DFT results

crystal	theory	cell volume per atom [Å^3/atom]	experimental value
NiAs-type CrTe	r2SCAN+rVV10	23.4	volume 21.31 Å³/atom (diffraction)